First-principles data

compound & space group & case & theory & V/N [A^3/atom] & lab value \\
\hline
TaNi2 & I4/mmm & - & PBEsol & 12.8 & volume = 13.23 Å³/atom (diffraction) \\
LiVSe$_{2}$ & R$\bar{3}$m & 2 GPa & PBEsol & 17.4 & - \\
Ba$_{2}$LaTaO$_{6}$ & P4/mmm & - & PBEsol & 16.4 & - \\
LiYFe & Pnma & - & PBE & 19.5 & - \\